Calculated properties

In the lab, SnS (Pnma) shows a longitudinal speed of sound of 3715 m/s, or 3.715 km/s (ultrasonic pulse echo) and a transverse speed of sound of 1701 m/s (ultrasonic pulse echo). In the lab, SnS (phase not stated) shows a Debye temperature of 270 K (80 K). Within DFT-PBEsol, rocksalt SnS (No. 225) is found to have a longitudinal speed of sound in a polycrystal of 4.477 km/s, a transverse speed of sound in a polycrystal of 2.465 km/s and an elastic Debye temperature of 285.6 K.

In experiments on Ag2Se (P212121), the band gap is 0.07 eV (approximate). orthorhombic Ag2Se was studied in TPSS, where its theoretical band gap equals 0.00 eV.

A neutral O vacancy (2-fold site) in Ag2O3 (Fdd2) (30-atom cell, Ag-rich) was studied in DFT (LDA) (remark: doubtful: it includes the strain energy of another functional's geometry), where its formation energy equals 0.54 eV.

Within DFT-PBE, rhombohedral Ta3Nb2C5 (No. 166) is found to have a density of states within about 0.4 eV of the Fermi level of 0.336 states/eV per atom.

the (11-20) rhombohedral Cd2Zn3S5 surface (No. 160) (3.9 Å thick film) was studied in DFT-PBEsol, where its electron affinity equals 3.56 eV.

Within DFT-PBE, orthorhombic HfTi2C3 (No. 71) (remark: doubtful: it includes the strain energy of another functional's geometry) is found to have a formation energy of -0.86 eV per atom.

Within DFT-PBE, cubic La2ZnHg (No. 225) is found to have a volume of 28.5 Å³ per atom.

Experimentally, bulk Mn (P4132) has a band gap of 0 eV (a metal, no gap). Within DFT (LDA), the (111) cubic Mn surface (No. 225) (14.0 Å thick film) (remark: doubtful) is found to have a theoretical band gap of 0.00 eV.

Within CHGNet 0.3.0 (machine-learned potential), the (11-20) delafossite CuGaO2 surface (No. 166) (7.4 Å thick film) is found to have a surface energy of 0.61 J/m².

monoclinic In4Ga3AlN8 (No. 6) was studied in DFT-PBE, where its lattice constant a equals 8.007 Å, its lattice constant b equals 3.370 Å and its lattice constant c equals 8.098 Å.

Ti2CN (Imm2) was studied in DFT-PBEsol (remark: doubtful), where its density of states within about 0.4 eV of the Fermi level equals 0.615 states/eV per atom.

Within DFT (r2SCAN), a sheet of PbSeO3 (P21/m) (2 layers) is found to have an electron affinity of 2.43 eV.

Within mBJ, Ge3Si (P-6m2) is found to have a theoretical widest gap near the Fermi level of 0.872 eV and a theoretical gap between filled and empty levels of 0.872 eV.

Within DFT (r2SCAN), the neutral point defect As_Mg (site 3 of 7) in orthorhombic Mg10InAs (No. 38) (relative to the pure elements, supercell of 36 atoms) (remark: doubtful: it includes the strain energy of another functional's geometry) is found to have a formation energy of -0.74 eV.

ScAgGe (P-62m) was studied in revTPSS, where its density of states within about 0.4 eV of the Fermi level equals 0.235 states/eV per atom.

Within DFT (r2SCAN), the neutral point defect Sn_i in monoclinic SnSi2Ge3 (No. 8) (relative to the pure elements, supercell of 36 atoms) (remark: doubtful) is found to have a formation energy of 3.93 eV.

A neutral Al vacancy in B82-Zr2Al (P63/mmc) (36-atom cell, Zr-rich) was studied in PET-OMat-S (machine-learned potential), where its formation energy equals 1.65 eV.

Within DFT (LDA), an isolated sheet of trigonal MoSSe (No. 164) (3 ML) (remark: doubtful) is found to have an ionization energy of 5.45 eV.

The point defect C_N in trigonal In2NP (No. 156) (1/9 substitution) was studied in DFT-PBE, where its substitution energy equals 1.62 eV.

Within DFT-PBE, a (110) film of AgCuNiSn (about 9 Å thick) is found to have a work function of 4.35 eV.

Within SevenNet-0 (machine-learned potential), the neutral point defect V_Ba in frankdicksonite (BaF2) (24-atom supercell, F-rich conditions) is found to have a formation energy of 0.72 eV.

Within PET-OMat-S (machine-learned potential), orthorhombic Pt3CoSi4 (No. 36) is found to have a formation energy of -0.64 eV per atom.

the (11-20) trigonal TiTaAlC surface (No. 164) (4.6 Å thick film) was studied in DFT (r2SCAN), where its density of states within about 0.2 eV of the Fermi level equals 0.575 states/eV per atom.

Within DFT-PBEsol, the (010) orthorhombic VTaO4 surface (No. 65) (10.0 Å thick film) is found to have a mean distance to the nearest neighbour of 1.937 Å, a distance between the film's outermost nuclei of 9.222 Å and a shortest distance between two atoms of 1.854 Å.